With TASK, we obtain for a nanosheet of Cu1 F12 V2 a largest spin moment on one atom of 0.792 μB.

With LDA, we obtain for Co1 Cu2 Ni3(110) surface in P4mm, no. 99 (slab thickness = 5.2 Å) a largest spin moment on one atom of 1.879 μB.

Calculations on Cu3 Mo1 O12 W3 Y1 in R-3, no. 148 with HSE03 (remark: doubtful: differences from other cells or methods may come from unequal k-meshes, smearings or other settings) yield a largest spin moment on one atom of 1.714 μB.

With HSE03, we obtain for Zn substituting for Co in CoPd3Ni4 in C2/m (1 in 4) a largest spin moment on one atom of 2.357 μB.

Calculations on Br2 Cl4 K2 Mn1 in I4/mmm, no. 139 with r²SCAN yield a largest spin moment on one atom of 3.116 μB.

With r2SCAN+D3(BJ), we obtain for a neutral W-on-Y antisite in LiYW2O8 in P2/c (48-atom cell) (remark: doubtful: differences from other cells or methods may come from unequal k-meshes, smearings or other settings) a largest spin moment on one atom of 1.356 μB.

Calculations on Cr1 Fe1 Ge1 Ru1 in R3m, no. 160 with r²SCAN (remark: doubtful) yield a largest spin moment on one atom of 2.308 μB.

As measured, Ca4 Ir1 O6 (R-3c) has an ordered moment of 0.42 μB (for Ir, taking the moments' arrangement from a calculation, at 4 K, by neutron diffraction, on a powder). Calculations on Ca4 Ir1 O6 in R-3c, no. 167 with r²SCAN yield a largest spin moment on one atom of 0.508 μB.

With r2SCAN+D3(BJ)-ATM, we obtain for the point defect Re_Ga in indium gallium zinc oxide (InGaZnO4) in R3m, no. 160 (on 1 of 4 sublattice sites) (remark: doubtful: differences from other cells or methods may come from unequal k-meshes, smearings or other settings) a largest spin moment on one atom of 2.011 μB.

Calculations on O4 Sb1 V1 in I41md, no. 109 with r²SCAN yield a largest spin moment on one atom of 1.620 μB.

With PBEsol, we obtain for a (110)-cut slab of ordered Ta2W0.5Mo0.5 (thickness of about 9 Å, with substitution of the outermost W by Cr) (remark: doubtful) a largest spin moment on one atom of 0.242 μB.

With PBEsol, we obtain for the (11-20) surface of GdTlSe2 in R-3m (8.3 Å film) a largest spin moment on one atom of 6.935 μB.

Calculations on CuF3 in C2/m with rVV10 yield a largest spin moment on one atom of 1.098 μB.

Calculations on As2 Nb1 Te2 V1 in C2/c, no. 15 with HSE06 yield a largest spin moment on one atom of 2.064 μB.

With mBJ, we obtain for Cu1 Mn1 Rb1 S2 in I-4m2, no. 119 a largest spin moment on one atom of 4.183 μB.

With HSE03, we obtain for hexagonal HoH3O3(0001) surface (slab thickness = 3.5 Å) a largest spin moment on one atom of 3.933 μB.

Calculations on F8 Fe2 Hf1 in I-42m, no. 121 with SOGGA yield a largest spin moment on one atom of 3.667 μB.

When YTiO3 (Pnma) is measured, the ordered moment is 0.753 μB (for Ti, the component along the 7.6 Å axis, at 2 K, by neutron diffraction, on a powder). Calculations on perovskite YTiO3 in Pnma, no. 62 with HLE16 yield a largest spin moment on one atom of 1.004 μB.

Calculations on I6 Rb2 Ru1(111) surface in Fm-3m, no. 225 (slab thickness = 12.7 Å) with HISS yield a largest spin moment on one atom of 1.887 μB.

With PBEsol, we obtain for Co1 Ni1 Ti4 in P4/mmm, no. 123 (remark: doubtful) a largest spin moment on one atom of 0.428 μB.

Calculations on Ba2CaFeO6 in Fm-3m with HSE12s yield a largest spin moment on one atom of 2.934 μB.

With r²SCAN, we obtain for the point defect N_O (3-fold site) in gadolinium orthoniobate (GdNbO4) in C2/c, no. 15 (on 1 of 16 sublattice sites) a largest spin moment on one atom of 6.752 μB.

Calculations on the point defect La_Ti^0 (site 2 of 3) in La4 Li1 O12 Ti3 in P-1, no. 2 (40-atom supercell) with HSE06 yield a largest spin moment on one atom of 0.203 μB.

Calculations on the point defect Ti_Sc in delafossite ScCuO2 in R-3m, no. 166 (on 1 of 13 sublattice sites) with r2SCAN+D3(BJ)-ATM (remark: doubtful: the run may have ended in a false, metastable or unconverged electronic or spin state) yield a largest spin moment on one atom of 0.697 μB.